Compound  Symmetry  System  expt.  Method  Volume [Å³/atom]
Sc2Co4BCSi2  Amm2  -  -  AM05  11.1
Cs2NaZnF6  Fm-3m, #225  at p = 16 GPa  -  SevenNet-l3i5 (machine-learned potential)  13.4
SrGa2H6  R3m, #160  -  -  r²SCAN+rVV10  14.7
ottemannite (Sn2S3)  -  -  volume 23.28 Å³/atom (diffraction)  GGA-PBEsol  22.9
WF5  C2/c, #15  (001) biaxial strain, ε = -1.2%  -  r²SCAN+rVV10  12.9
IrSn2  Fm-3m  -  volume 21.22 Å³/atom (diffraction)  mBEEF  21.0
Ru6GeSi2  P-62m, #189  -  -  GGA-PBEsol  13.5
Fr2SbIBr4  I4mm, #107  -  -  LDA+SOC  39.3